Comparing methods with experiment: Poisson's ratio

### ZrNiSn half-Heusler
| source | value | notes |
|---|---|---|
| lab | 0.262 | half-Heusler, polycrystal, PECS sintered |
| lab | 0.249 | half-Heusler, polycrystal, RUS |
| PBE0 | 0.243 | calculated |
| vdW-DF3-opt2 | 0.255 | calculated |
| PBE | 0.25 | calculated |
| PBEsol | 0.253 | calculated |
| optB86b-vdW | 0.255 | calculated |
| r2SCAN+D4 | 0.245 | calculated |
| LDA | 0.257 | calculated |
| HSE06 | 0.244 | calculated |

### Cu12Sb4S13 (I-43m)
| source | value | notes |
|---|---|---|
| lab | 0.34 | tetrahedrite, synthetic |
| BEEF-vdW | 0.375 | calculated |
| BLYP | 0.361 | calculated |
| vdW-DF2 | 0.349 | calculated |

### fcc Ca (Fm-3m)
| source | value | notes |
|---|---|---|
| lab | 0.31 | 348 K |
| lab | 0.305 | fcc (A1), 348 K |
| lab | 0.3 | polycrystal, 298 K |
| PBE | 0.296 | calculated |
| r2SCAN | 0.283 | calculated |
| LDA | 0.322 | calculated |
| PBEsol | 0.305 | calculated |
| revPBE | 0.281 | calculated |
| HSE06+D3 | 0.258 | calculated |
| PBE+D3 | 0.308 | calculated |
| PBE0 | 0.23 | calculated |

### rock-salt NaCl (Fm-3m)
| source | value | notes |
|---|---|---|
| lab | 0.252 | halite |
| lab | 0.24 | Voigt average from experimental elastic constants |
| lab | 0.248 | treated as isotropic solid |
| lab | 0.255 | NaCl structure, polycrystal, 298 K, Voigt-Reuss-Hill average of single-crystal constants, from single-crystal elastic constants |
| BEEF-vdW | 0.236 | calculated |
| HSE06 | 0.246 | calculated |
| LDA | 0.267 | calculated |
| PBEsol | 0.254 | calculated |
| r2SCAN+D3 | 0.244 | calculated |
| PBE | 0.25 | calculated |
| r2SCAN0 | 0.241 | calculated |
| r2SCAN+rVV10 | 0.232 | calculated |

### tetragonal ZnF2
| source | value | notes |
|---|---|---|
| lab | 0.341 | rutile, 298 K, Hill average of single-crystal constants, ultrasonic pulse |
| PBE0 | 0.341 | calculated |
| r2SCAN | 0.358 | calculated |
| PBE | 0.343 | calculated |
| HSE06 | 0.34 | calculated |
| PBEsol | 0.357 | calculated |
| OFR2 | 0.383 | calculated |
| optB86b-vdW | 0.358 | calculated |
| LDA | 0.376 | calculated |

### Ti2AlN (P63/mmc)
| source | value | notes |
|---|---|---|
| lab | 0.18 | MAX phase, hexagonal |
| lab | 0.238 | ultrasonic pulse echo |
| r2SCAN | 0.192 | calculated |
| LDA | 0.203 | calculated |
| rev-vdW-DF2 | 0.199 | calculated |
| HSE06 | 0.193 | calculated |
| PBE | 0.197 | calculated |
| r2SCAN+D4 | 0.191 | calculated |
| PBEsol | 0.199 | calculated |
| PBE0 | 0.196 | calculated |

### low cristobalite (SiO2)
| source | value | notes |
|---|---|---|
| lab | -0.166 | low cristobalite |
| lab | -0.169 | alpha cristobalite |
| PBEsol | -0.227 | calculated |
| PET-OMAD-S (machine-learned potential) | -0.286 | calculated |

### ZrSi2 (Cmcm)
| source | value | notes |
|---|---|---|
| lab | 0.22 | - |
| LAK | 0.192 | calculated |
| OFR2 | 0.209 | calculated |
| SCAN | 0.195 | calculated |
| PBEsol | 0.197 | calculated |
| LDA | 0.199 | calculated |
| PET-MAD-S 1.6 (machine-learned potential) | 0.193 | calculated |
| PBE | 0.198 | calculated |
| r2SCAN | 0.193 | calculated |

### orthorhombic K2SO4
| source | value | notes |
|---|---|---|
| lab | 0.27 | - |
| PBEsol | 0.285 | calculated |
| PBE0 | 0.29 | calculated |
| HSE06 | 0.291 | calculated |
| vdW-DF2 | 0.286 | calculated |
| LDA | 0.287 | calculated |
| PBE | 0.293 | calculated |
| r2SCAN | 0.27 | calculated |
| r2SCAN+D3 | 0.266 | calculated |

### alpha-quartz SiO2 (P3121)
| source | value | notes |
|---|---|---|
| lab | 0.077 | quartz |
| lab | 0.084 | low quartz, 296 K |
| lab | 0.078 | α-quartz, 298 K, isotropic aggregate average from single-crystal elastic constants |
| non-SCC DFTB (tight binding) | 0.016 | calculated |
| rev-vdW-DF2 | 0.15 | calculated |
| BKS (force field) | 0.12 | calculated |
| PBEsol | 0.037 | calculated |
| SevenNet-0 (machine-learned potential) | 0.058 | calculated |
| r2SCAN | 0.084 | calculated |
| PET-OMat-S (machine-learned potential) | 0.095 | calculated |
| PBE+D3(BJ) | 0.135 | calculated |

### Co3O4 (Fd-3m)
| source | value | notes |
|---|---|---|
| lab | 0.308 | polycrystal, 295 K, resonant ultrasound spectroscopy |
| HSE06 | 0.316 | calculated |
| PBE0 | 0.317 | calculated |
| LDA | 0.352 | calculated |
| PBE | 0.323 | calculated |
| PBE+U | 0.316 | calculated |
| r2SCAN | 0.326 | calculated |
| r2SCAN+rVV10 | 0.334 | calculated |
| rVV10 | 0.326 | calculated |

### scheelite-type PbMoO4
| source | value | notes |
|---|---|---|
| lab | 0.348 | 298 K, Hill average from single-crystal elastic constants, ultrasonic pulse |
| lab | 0.342 | 298 K, Hill average from single-crystal elastic constants, ultrasonic pulse |
| lab | 0.35 | - |
| r2SCAN | 0.341 | calculated |
| PBE0 | 0.349 | calculated |
| PBEsol | 0.341 | calculated |
| SCAN | 0.338 | calculated |
| HSE06 | 0.35 | calculated |
| revPBE | 0.368 | calculated |
| B3LYP | 0.353 | calculated |
| LDA | 0.35 | calculated |

### diopside (CaMgSi2O6) (C2/c)
| source | value | notes |
|---|---|---|
| lab | 0.26 | diopside |
| lab | 0.25 | diopside, isotropic Voigt-Reuss-Hill average from single-crystal elastic constants |
| lab | 0.252 | diopside, single crystal, 298 K, Hill average from single-crystal elastic constants, Brillouin scattering |
| LDA | 0.249 | calculated |
| PBE0 | 0.236 | calculated |
| optB88-vdW | 0.242 | calculated |
| PBE | 0.236 | calculated |
| PBEsol | 0.242 | calculated |
| r2SCAN | 0.237 | calculated |
| AM05 | 0.234 | calculated |
| HSE06 | 0.235 | calculated |

### Al2SiO5 (Pnnm)
| source | value | notes |
|---|---|---|
| lab | 0.246 | andalusite, single crystal, 298 K, Hill average from single-crystal elastic constants, Brillouin scattering |
| r2SCAN | 0.24 | calculated |

### anhydrite (CaSO4) (Cmcm)
| source | value | notes |
|---|---|---|
| lab | 0.28 | anhydrite |
| lab | 0.27 | anhydrite |
| PBEsol | 0.29 | calculated |
| r2SCAN | 0.29 | calculated |

### pyrochlore Gd2Zr2O7
| source | value | notes |
|---|---|---|
| lab | 0.274 | ultrasonic pulse-echo |
| lab | 0.276 | powder |
| r2SCAN | 0.27 | calculated |